At the PBEsol level, Cr2GaC (space group C2/m) (remark: doubtful: it relaxed to a cell whose proportions differ from the given one's by over 8%) shows a density of states within about 0.2 eV of the Fermi level of 0.819 states/eV per atom, a mean Fermi velocity of 2.371 10⁵ m/s, a spin polarisation near the Fermi level of -14.69 %, a shear modulus (Hill average) of 75.80 GPa, a Young's modulus (Hill average) of 200.2 GPa and an elastic constant C11 of 314.9 GPa.

At the AM05 level, BaSrMg (space group Imma) (in the BaCaMg lattice) shows a density of states within about 0.2 eV of the Fermi level of 1.388 states/eV per atom.

At the HISS level, Ca2AuZn2 (space group Immm) shows a density of states within about 0.2 eV of the Fermi level of 0.469 states/eV per atom.

At the LDA level, Hf$_2$Au$_3$Zn (space group P4mm) shows a density of states within about 0.2 eV of the Fermi level of 0.671 states/eV per atom.

According to r2SCAN, ScZrRuCo (space group P4mm) (-2.4% biaxial strain in the (100) plane) has a density of states within about 0.2 eV of the Fermi level of 0.417 states/eV per atom, a mean Fermi velocity of 3.663 10⁵ m/s, an energy relative to the unstrained cell of 20.29 meV/atom and a mean in-plane stress, positive in tension of -8.249 GPa.

According to MS-B86bl, Ta (space group Im-3m) (-1% biaxial strain in the (111) plane) has a density of states within about 0.2 eV of the Fermi level of 1.323 states/eV per atom, a mean Fermi velocity of 6.107 10⁵ m/s, a Drude plasma energy (mean over directions) of 9.213 eV, a Drude plasma energy (in the basal plane) of 9.215 eV, a Drude plasma energy (along c) of 9.209 eV and a resistivity times mean free path, ρλ (mean over directions) of 4.099 10⁻¹⁶ Ω m². As measured, unstrained Ta (Im-3m) has a plasma energy of 7.2 eV (295 K, Drude fit) and a plasma energy of 6.2 eV.

At the mBEEF level, MnPdNi$_4$ (space group F$\bar{4}$3m) shows a density of states within about 0.2 eV of the Fermi level of 0.805 states/eV per atom and a largest spin moment on one atom of 4.086 μB.

According to r2SCAN, Zr2VMoGa2 (space group P-4m2) has a density of states within about 0.2 eV of the Fermi level of 0.632 states/eV per atom.

According to HSE06, YIrCoSi2 (space group I-4m2) has a density of states within about 0.2 eV of the Fermi level of 0.232 states/eV per atom, a shear modulus (Hill average) of 118.0 GPa, a Young's modulus (Hill average) of 288.7 GPa, an elastic constant C11 of 320.7 GPa, an elastic constant C12 of 109.9 GPa and an elastic constant C13 of 102.8 GPa.

According to rev-vdW-DF2, ScGe$_2$SbSe$_5$ (space group P3m1) has a density of states within about 0.2 eV of the Fermi level of 0.227 states/eV per atom.

According to AM05, YCu$_2$Al$_3$ (space group P6/mmm) has a density of states within about 0.2 eV of the Fermi level of 0.252 states/eV per atom, a shear modulus (Hill average) of 77.44 GPa, a Young's modulus (Hill average) of 187.1 GPa, an elastic constant C11 of 192.8 GPa, an elastic constant C12 of 53.12 GPa and an elastic constant C13 of 61.03 GPa.

At the r²SCAN+SOC level, ScPt$_6$Al (space group P4/mmm) shows a density of states within about 0.2 eV of the Fermi level of 0.629 states/eV per atom.

At the rVV10 level, CaCuB (space group P$\bar{6}$m2) shows a density of states within about 0.2 eV of the Fermi level of 0.734 states/eV per atom.

According to r²SCAN+SOC, WTi$_3$Si$_2$Ge$_2$ (space group Pmmm) has a density of states within about 0.2 eV of the Fermi level of 0.490 states/eV per atom.

At the PBEsol+SOC level, MgNb$_2$Ni$_3$ (space group P4/mmm) (biaxially strained by +0.8% in the (001) plane) shows a density of states within about 0.2 eV of the Fermi level of 0.752 states/eV per atom.

According to rMS-RPBEl, Cu$_5$S$_4$Te (space group R3m) has a density of states within about 0.2 eV of the Fermi level of 0.782 states/eV per atom.

At the HISS level, ZrGaAl (space group Pmma) shows a density of states within about 0.2 eV of the Fermi level of 0.229 states/eV per atom.

At the r2SCAN level, MgPt$_2$In (space group P4/mmm) shows a density of states within about 0.2 eV of the Fermi level of 0.255 states/eV per atom, a Drude plasma energy (mean over directions) of 7.201 eV, a Drude plasma energy (in the basal plane) of 6.033 eV, a Drude plasma energy (along c) of 9.098 eV, a resistivity times mean free path, ρλ (mean over directions) of 12.07 10⁻¹⁶ Ω m² and a resistivity times mean free path, ρλ (in the basal plane) of 17.14 10⁻¹⁶ Ω m².

At the r²SCAN+D3(BJ) level, Ta$_2$CTe$_2$ (space group R$\bar{3}$m) shows a density of states within about 0.2 eV of the Fermi level of 0.230 states/eV per atom.

According to HSEsol, HfZr$_3$CN$_3$ (space group Pm$\bar{3}$m) has a density of states within about 0.2 eV of the Fermi level of 0.223 states/eV per atom.

At the OFR2 level, SrLa$_2$Ga$_3$ (space group P4/mmm) shows a density of states within about 0.2 eV of the Fermi level of 0.610 states/eV per atom.

At the BEEF-vdW level, Mo$_2$Ru (space group I4/mmm) shows a density of states within about 0.2 eV of the Fermi level of 1.310 states/eV per atom, a mean Fermi velocity of 3.840 10⁵ m/s, a Drude plasma energy (mean over directions) of 7.042 eV, a Drude plasma energy (in the basal plane) of 7.319 eV, a Drude plasma energy (along c) of 6.453 eV and a resistivity times mean free path, ρλ (mean over directions) of 5.067 10⁻¹⁶ Ω m².

At the PBEsol level, PtCu$_3$Ag$_2$ (space group P$\bar{3}$m1) shows a density of states within about 0.2 eV of the Fermi level of 0.334 states/eV per atom, a shear modulus (Hill average) of 58.81 GPa, a Young's modulus (Hill average) of 157.6 GPa, an elastic constant C11 of 268.8 GPa, an elastic constant C12 of 119.2 GPa and an elastic constant C13 of 108.7 GPa.

At the r²SCAN+SOC level, Y4CS2 (space group Cmmm) shows a density of states within about 0.2 eV of the Fermi level of 0.454 states/eV per atom.